DFT results

Na2Pd3 (C2/m) by HSE06 → volume 20.6 Å^3/atom
monoclinic BiSb$_{3}$S$_{4}$F$_{4}$ (Pm, monoclinic) by LDA → volume 17.5 Å^3/atom
cubic BaZn (Pm-3m, cubic) by r²SCAN → volume 34.1 Å^3/atom
orthorhombic NbMo (Amm2, orthorhombic) by SevenNet-0 (machine-learned potential) → volume 17.0 Å^3/atom
tetragonal RbMgAgTe$_{2}$ (I-4m2, tetragonal), uniaxial [001] strain of -1% by PET-OMat-S (machine-learned potential) → volume 32.8 Å^3/atom
MgHfFe4 (F-43m) by PBEsol → volume 13.0 Å^3/atom
KLaPbF6 (P3) by PBEsol → volume 15.3 Å^3/atom
monoclinic VHf$_{2}$S$_{2}$Se$_{4}$ (C2, monoclinic) by BEEF-vdW → volume 24.8 Å^3/atom
monoclinic Lu$_{2}$ZrO$_{5}$ (C2/c, monoclinic) by r²SCAN → volume 13.7 Å^3/atom
Ca2NiPdIn4 (Amm2) by PBEsol → volume 21.5 Å^3/atom
tetragonal MgHg$_{3}$S$_{4}$ (I-42m, tetragonal) by PBEsol → volume 24.6 Å^3/atom
famatinite (Cu$_{3}$SbS$_{4}$) by r²SCAN → volume 19.4 Å^3/atom; vs experiment: volume 19.55 Å³/atom (diffraction)
tetragonal Pd$_{8}$Te (I4/mmm, tetragonal), uniaxial [001] strain of -1% by r²SCAN → volume 15.6 Å^3/atom
tetragonal Ge$_{9}$Si (I-4, tetragonal) by HSE06 → volume 22.6 Å^3/atom
L21 ScCo$_{2}$Sn by MACE-MPA-0 (machine-learned potential) → volume 14.8 Å^3/atom; vs experiment: volume 14.81 Å³/atom (diffraction)
RbK₂LaBr₆ (R3, no. 146), (0001) in-plane biaxial strain of +1% by WC → volume 40.3 Å^3/atom
cubic Gd$_{3}$YO (Pm-3m, cubic), at p = 0.5 GPa by PBEsol → volume 23.4 Å^3/atom
orthorhombic MgZnSe$_{2}$ (Pmn2$_{1}$, orthorhombic) by MS1 (remark: doubtful: it relaxed to a cell whose proportions differ from the given one's by over 8%) → volume 25.7 Å^3/atom
tetragonal NbPd$_{2}$Cu (P4/mmm, tetragonal) by r²SCAN → volume 14.9 Å^3/atom
rock-salt ZnO (Fm-3m), -0.75% uniaxial strain along [001] by rigid-ion Morse (force field) → volume 9.0 Å^3/atom; vs experiment: unstrained ZnO (P63mc): volume 11.90 Å³/atom (293 K, diffraction)
Ga3AlN4 (R3m), +1.6% uniaxial strain along [11-20] by r2SCAN+rVV10 → volume 11.2 Å^3/atom
Mg5Se2Te3 (I-4m2) by optB88-vdW → volume 30.8 Å^3/atom
tetragonal MgZn$_{4}$SSe$_{4}$ (I-4m2, tetragonal), uniaxial [001] strain of -2% by SevenNet-l3i5 (machine-learned potential) → volume 23.5 Å^3/atom
orthorhombic HgInNO (Pmc2$_{1}$, orthorhombic) by HSE06 → volume 16.7 Å^3/atom
wurtzite ZnTe (P6$_{3}$mc, hexagonal), under biaxial strain of +0.75% in the (10-10) plane by bond-order (force field) → volume 27.6 Å^3/atom; vs experiment: unstrained ZnTe (P63mc): volume 27.59 Å³/atom (diffraction)
In5N4P (R3m), -2.25% uniaxial strain along [0001] by r²SCAN → volume 17.2 Å^3/atom
Cs2K2Mg4SbAs3 (I4mm), -1.5% biaxial strain in the (001) plane by HSE06 → volume 30.7 Å^3/atom
hexagonal KZnP (P6$_{3}$/mmc, hexagonal) by WC → volume 23.7 Å^3/atom; vs experiment: volume 24.48 Å³/atom (diffraction)
In5Ga2P3As4 (R3m) by Hartree-Fock → volume 26.7 Å^3/atom
tetragonal SrMgZnGa$_{2}$ (I-4m2, tetragonal), under biaxial strain of +1.5% in the (110) plane by HSE06 → volume 22.9 Å^3/atom
Cu4Si (I4/m), +2.25% uniaxial strain along [001] by r²SCAN → volume 11.6 Å^3/atom
monoclinic PbSnS$_{3}$ (C2/m, monoclinic) by r²SCAN → volume 25.8 Å^3/atom